DFT results

Measurements on ThAgPO (P4/nmm) find a = 3.966, c = 8.786 Å. With r2SCAN meta-GGA, we obtain for ThAgPO (space group P4/nmm) a lattice parameter along the a axis of 3.973 Å and a c of 8.843 Å.

With DFT (PBE), we obtain for K4Ag2SbAs (space group Amm2) (remark: doubtful) a static dielectric constant ε_0 of 12.7.

Calculations on a (110) slab of MgZnO2 (magnesium zinc oxide) (approx. thickness: 8 Å, orientation: {100} (parent cubic basis), substitution: Hg for outermost Zn) with DFT (PBEsol) yield a vacuum work function of 3.46 eV.

Calculations on the (100) facet of HfSiO4 (space group I-4m2) (3.7 Å thin film) with DFT (PBE) yield a conduction band minimum below the vacuum level of 3.61 eV.

Calculations on a two-dimensional crystal of In2Ga2SSe3 (space group Cm) (1 ML) with PBE+rVV10L (remark: doubtful: it includes the strain energy of another functional's geometry) yield a formation enthalpy of -0.48 eV/atom.

Calculations on Ga2Al2PAs3 (space group P3m1) with HSE06 hybrid DFT yield a computed max. energy gap near E_F of 1.809 eV and a computed occupied-unoccupied gap of 1.809 eV.

Calculations on the (010) surface of Ca2Ge2Se3Te3 (space group Cm) (7.2 Å film) with DFT (PBEsol) yield a conduction band minimum below the vacuum level of 4.37 eV.

Calculations on the (10-10) facet of TaMoN2 (tantalum molybdenum nitride) (space group P-3m1) (10.0 Å thin film) with DFT (PBE) yield a mean distance to the closest neighbouring atom of 2.148 Å, a film thickness (nucleus to nucleus) of 8.802 Å and a separation of the closest pair of atoms of 2.098 Å.